Calculated properties

With DFT (PBEsol), we obtain for TaCr2Ga (P4/mmm) a magnetization M of 0.61 μB per atom.

Calculations on Y4Zn3Ga (R-3m) (+3.6% uniaxial deformation along [1-100]) with DFT-LDA yield a near-Fermi-level density of states (DOS, window half-width ≈ 0.2 eV) of 0.969 states/eV per atom.

Calculations on Li3Zn (Fm-3m) with DFT (PBEsol) yield a second-order elastic constant C44 of 22.04 GPa and a Poisson's ratio (Voigt–Reuss–Hill average) of 0.334.

Calculations on Ti2Pt3Ni3 (Pmmm) with EAM (force field) yield a Voigt–Reuss–Hill shear modulus of 55.67 GPa, a VRH Young's modulus of 151.9 GPa, a Poisson's ratio (Voigt–Reuss–Hill average) of 0.364, a polycrystalline P-wave velocity of 4.482 km/s, a transverse elastic wave velocity in the polycrystal of 2.073 km/s and a Debye temperature ΘD from the average sound velocity of 290.3 K.

Calculations on Y6As2Sb3Bi (C2/m) (ε_biax = -1.5% in the (001) plane, all other strains zero) with DFT (r2SCAN) yield a mean distance to the closest neighbouring atom of 2.950 angstrom, a minimum first-shell distance around As of 2.897 angstrom and a maximum first-shell As–neighbour separation r_max of 2.961 angstrom.

Calculations on Hf2GeAs3 (P-4m2) with PET-MAD-S 1.6 (machine-learned potential) yield a lowest Γ-point phonon frequency excluding acoustic modes (imaginary reported as negative) of 69.75 cm⁻¹.

Calculations on Mg6BiSbN (F-43m) (+3% biaxial strain in the (001) plane) with DFT-LDA yield a near-Fermi-level density of states (DOS, window half-width ≈ 0.2 eV) of 0.330 states/eV per atom.

With mBJ, we obtain for LaY2Sc3O9 (Cm) an electron effective mass m* of 1.44 mₑ.

Calculations on CaMgCo2Si2 (P-3m1) (pressure: 6 GPa) with SCAN+rVV10 yield a magnetization M of 0.17 μB per atom.

Calculations on Hf3Ta3In2 (I4mm) with DFT (r2SCAN) yield a second-order elastic constant C33 of 168.2 GPa, a second-order elastic constant C44 of 93.48 GPa, a Poisson's ratio (Voigt–Reuss–Hill average) of 0.294, a polycrystalline P-wave velocity of 4.028 km/s, a transverse elastic wave velocity in the polycrystal of 2.174 km/s and a Debye temperature ΘD from the average sound velocity of 265.1 K.

With r2SCAN-L, we obtain for RhPdAs (P-62m) (-1% uniaxial deformation along [0001]) a calculated band gap of 0.00 eV.

Calculations on Ti2InSi (P4/mmm) (using the Ti2InGa cell parameters) with DFT (r2SCAN) yield a Debye temperature ΘD from the average sound velocity of 352.8 K.

Calculations on C6H14AgN4O12 (P-1) (ε_biax = -1% in the (001) plane) with r2SCAN+D3(BJ) (remark: doubtful: the average over energy may be far from the value at the Fermi level itself, and can even change the other way) yield a near-Fermi-level density of states (DOS, window half-width ≈ 0.4 eV) of 0.083 states/eV per atom.

Calculations on La2Al (Pnma) with PET-OMat-S (machine-learned potential) yield a formation energy per atom of -0.27 eV per atom.

With hybrid DFT (HSE06), we obtain for Y2Ag5Si2 (P4/mmm) (using the Y2Pd5Si2 cell parameters) a bulk modulus B0 of 161 GPa.

With r2SCAN+D3(BJ), we obtain for SbSe (Imm2) (ε_biax = -4.5% in the (010) plane) a unit-cell edge length a of 3.748 angstrom, a cell length b of 14.52 angstrom, a c of 3.958 angstrom, a mass per unit volume of 6.189 g cm⁻³, a mean distance to the closest neighbouring atom of 2.664 angstrom and a minimum first-shell distance around Sb of 2.664 angstrom.

Calculations on Ba3OsSb2O6 (P-3m1) with DFT (PBEsol) yield a near-Fermi-level density of states (DOS, window half-width ≈ 0.4 eV) of 0.446 states/eV per atom.

With HSE06+D3, we obtain for VNO5 (P4/nmm) a mass per unit volume of 3.270 g cm⁻³, a mean distance to the closest neighbouring atom of 1.411 angstrom, a unit-cell edge length a of 5.827 angstrom, a c of 4.335 angstrom and a mean distance d_avg of the 4 nearest atoms from the N site of 1.356 angstrom.

With hybrid DFT (HSE06), we obtain for NaAg2AlCl6 (R3) a calculated band gap of 4.30 eV.

With PET-OMat-S (machine-learned potential), we obtain for CrCu2 (I4/mmm) a bulk modulus B0 of 113 GPa.

With hybrid DFT (HSE06), we obtain for UAu2Si2 (P4/nmm) (remark: not the ground state; doubtful: it includes the strain energy of another functional's geometry) a formation energy per atom of -0.42 eV per atom.

With rev-vdW-DF2, we obtain for HfZrTaSe6 (P3m1) (ε_biax = +0.5% in the (0001) plane) a volume of 24.0 Å^3/atom.

With DFT (r2SCAN), we obtain for V4CrIr5 (P4/mmm) a unit-cell edge length a of 2.719 angstrom, a c of 18.30 angstrom, a mass per unit volume of 14.93 g cm⁻³ and a mean distance to the closest neighbouring atom of 2.644 angstrom.

Calculations on Cr5Ir (P4/mmm) with AM05 yield a near-Fermi-level density of states (DOS, window half-width ≈ 0.2 eV) of 1.008 states/eV per atom.

Calculations on NiCo2Cu2Al (Imm2) with HSEsol yield a near-Fermi-level density of states (DOS, window half-width ≈ 0.2 eV) of 0.358 states/eV per atom, a near-EF spin polarization of -18.48 % and a maximum atom-resolved spin moment of 2.149 μ_B.

With DFT-LDA, we obtain for Y2CoReCSi2 (Cm) a near-Fermi-level density of states (DOS, window half-width ≈ 0.2 eV) of 0.418 states/eV per atom.

Calculations on Cu3In (Fm-3m) with r2SCAN+SOC yield a near-Fermi-level density of states (DOS, window half-width ≈ 0.2 eV) of 0.258 states/eV per atom and an average band velocity magnitude at EF of 12.79 10⁵ m/s.

With rev-vdW-DF2, we obtain for orpiment (diarsenic trisulfide) (P21/c) (ε_biax = -2% in the (010) plane) a volume of 22.0 Å^3/atom. Measurements on unstrained As2S3 (P21/c) find a volume of 23.14 Å³/atom (diffraction).

With DFT (r2SCAN), we obtain for Li2BaNb2O7 (I4/mmm) an electron effective mass m* of 0.45 mₑ.

With r2SCAN-L, we obtain for CsSrCaO6Br (R3) (remark: doubtful) a mh* (harmonic average over directions) of 3.830 mₑ.

With DFT (PBEsol), we obtain for Ta2Al3 (C2/m) a formation energy per atom of -0.22 eV per atom. In experiments on Ta2Al3 (phase not stated), the formation enthalpy is -94.6 kJ/mol (298 K, Knudsen effusion mass spectrometry).

Calculations on lanthanum yttriate (P-6m2) (ε_biax = -0.8% in the (0001) plane) with DFT-LDA yield a calculated band gap of 1.62 eV.